Simulation summary

Q: What does HSE06@PBE give for a 2D slab of GeSb₂Se₂Te₂ (uniaxially strained in-plane by -2%, normal to a shortest lattice vector)?
A: The calculated band gap is 0.85 eV.

Task: estimate the optB88-vdW result for SbB₅P₆ (Amm2, #38).
Answer: volume 18.1 Å³/atom

Q: What does GGA-PBE give for BN (F-43m) (+3% biaxial strain in the (111) plane, other dimensions held)?
A: The lowest optical phonon at the zone centre (negative if imaginary) is 925.9 cm⁻¹, the mean electronic relative permittivity is 4.691, the long-wavelength refractive index (mean over directions) is 2.166 and the birefringence (extraordinary less ordinary index) is -0.046.
Experiment gives unstrained BN (F-43m) an electronic permittivity of 4.5. Experiment gives unstrained BN (cubic, F-43m) a refractive index of 2.12. Experiment gives unstrained BN (hexagonal layered (hBN), P63/mmc) a size of the birefringence of 0.9 (single crystal, at 250 nm, optically negative, imaging spectroscopic ellipsometry).

Q: What does GGA-PBE give for GeSiO4 (P-3m1) (at 4 GPa)?
A: The mean electron mass is 0.50 m_e.

Task: estimate the GGA-PBEsol result for TaLi₃Se₂Te₂ (Cmm2, #35).
Answer: energy of formation -0.78 eV/atom

Q: What does r2SCAN meta-GGA give for α-cobalt sulfate (under 4.5 GPa)?
A: The volume is 10.5 Å³/atom.
Experiment gives CoSO4 (Pnma) at ambient pressure a volume of 11.45 Å³/atom (diffraction).

Q: What does r2SCAN meta-GGA give for Ti₂ZrHfGe₄Si₄ (C222, #21) (under uniaxial strain of +0.75% in the [010] direction)?
A: The density of states within about 0.4 eV of the Fermi level is 0.336 states/eV per atom, the energy relative to the unstrained cell is 0.763 meV/atom and the uniaxial stress, positive in tension is 2.425 GPa.

Task: estimate the GGA-PBEsol result for Zn₅Mg₃S₈ (Pm, #6).
Answer: calculated band gap 2.54 eV

Task: estimate the r2SCAN meta-GGA result for Os₃MnLa₅O₁₆ (P-1, #2).
Answer: largest spin moment on one atom 4.370 μB

Task: estimate the GGA-PBE result for a 2D slab of Al₂BN₃ (both in-plane lattice constants changed by -1%).
Answer: electron affinity 2.03 eV

Q: What does HSE06@PBE give for cerussite (lead carbonate)?
A: The calculated smallest direct gap is 4.657 eV.
As measured, it has a band gap of 4.4 eV.

Q: What does GLLB-SC give for AlIn₅N₆ (Cm, #8)?
A: The calculated smallest direct gap is 0.878 eV.

Q: What does GGA-PBE give for Al₉FeMn₂Tb (C2/m, #12)?
A: The energy of formation is -0.34 eV/atom.

Q: What does DFT-LDA give for ReMoW₂S₈ (Pm, #6)?
A: The density of states within about 0.4 eV of the Fermi level is 0.326 states/eV per atom.

Task: estimate the GGA-PBEsol result for Sn₂TlCsCl₆ (P4/mmm, #123).
Answer: density 3.980 g/cm³, mean distance to the nearest neighbour 2.947 Å, lattice constant a 5.472 Å, lattice constant c 10.97 Å and mean distance from the Tl site to its 12 nearest neighbours 3.802 Å

Task: estimate the GGA-PBE result for PbAl (R-3m) (remark: doubtful: the k-mesh, or the interpolation on it, may be too coarse).
Answer: density of states within about 0.2 eV of the Fermi level 0.473 states/eV per atom and mean Fermi velocity 12.41 10⁵ m/s

Q: What does GFN1-xTB (tight binding) give for GeSi₁₁ (Pmm2, #25)?
A: The hole mass (harmonic mean over directions) is 0.287 m_e, the shear modulus (Hill average) is 45.60 GPa, the Young's modulus (Hill average) is 115.6 GPa, the Poisson's ratio (Hill average) is 0.268 and the Vickers hardness (empirical estimate) is 6.885 GPa.

Task: estimate the MACE-MPA-0 (machine-learned potential) result for Zr₂NbCN₂ (I4mm, #107) (remark: without LO-TO splitting).
Answer: top optical phonon 518 cm-1

Task: estimate the GGA-PBE result for HfNb7C2N6 (Pmm2) (-3.6% biaxial strain in the (100) plane).
Answer: density of states within about 0.4 eV of the Fermi level 0.426 states/eV per atom, energy relative to the unstrained cell 71.57 meV/atom and mean in-plane stress, positive in tension -30.40 GPa

Q: What does MACE-MPA-0 (machine-learned potential) give for Mn₂AsCl (P3m1, #156) (remark: not the ground state)?
A: The volume is 24.6 Å³/atom.

Q: What does GW (G₀W₀@PBE) give for ScYN2 (P3m1)?
A: The calculated smallest direct gap is 2.889 eV.

Task: estimate the GGA-PBEsol result for Sn₆S₃Se₂Te (P2/m, #10).
Answer: mean distance from the Sn site to its 6 nearest neighbours 2.959 Å

Q: What does rigid-ion Morse (force field) give for Sn₂CoMnO₆ (R3, #146) (ε_biax = +3% in the (0001) plane) (remark: not the ground state)?
A: The energy relative to the unstrained cell is 18.45 meV/atom and the mean in-plane stress, positive in tension is 8.315 GPa.

Q: What does GGA-PBEsol give for MoGeSi (I4mm, #107) (+3% (001) biaxial strain, out-of-plane dimension fixed)?
A: The energy relative to the unstrained cell is 35.15 meV/atom and the mean in-plane stress, positive in tension is 12.56 GPa.

Task: estimate the DFT-LDA result for ZnHgS₂ (P3m1, #156) (ε_biax = +1.6% in the (0001) plane).
Answer: lattice constant a 3.974 Å, lattice constant c 25.74 Å, density 6.230 g/cm³, mean distance to the nearest neighbour 2.374 Å, shortest distance from Hg to its first shell of neighbours 2.486 Å and longest distance from Hg to its first shell of neighbours 2.506 Å

Q: What does GGA-PBEsol give for Zn₂LiO₃ (C2/c, #15) (-2.4% [010] uniaxial strain, lateral dimensions fixed) (remark: doubtful)?
A: The density of states within about 0.4 eV of the Fermi level is 0.562 states/eV per atom.

Task: estimate the DFT-LDA result for Ge₇Sn₅ (R3, #146).
Answer: density of states within about 0.4 eV of the Fermi level 0.111 states/eV per atom

Task: estimate the GGA-PBE result for bcc gallium (Im-3m, #229).
Answer: density of states within about 0.2 eV of the Fermi level 0.415 states/eV per atom and energy relative to the I-43d structure 16.07 meV/atom

Task: estimate the SevenNet-0 (machine-learned potential) result for cubic SrZrO3 (Pm-3m).
Answer: volume 14.8 Å³/atom
Experimentally, SrZrO3 (Pnma) has a volume of 13.79 Å³/atom (diffraction).

Task: estimate the SevenNet-l3i5 (machine-learned potential) result for ZnCdMg₂O₄ (P4/mmm, #123).
Answer: energy of formation -1.82 eV/atom

Task: estimate the PBEsol+D3(BJ) result for a 2D slab of In₂TeSe (remark: doubtful).
Answer: ionization energy 5.63 eV

Task: estimate the PET-MAD-S 1.6 (machine-learned potential) result for Ru₂Mo₂CAs₃ (P3m1, #156) (remark: without LO-TO splitting).
Answer: top optical phonon 431 cm-1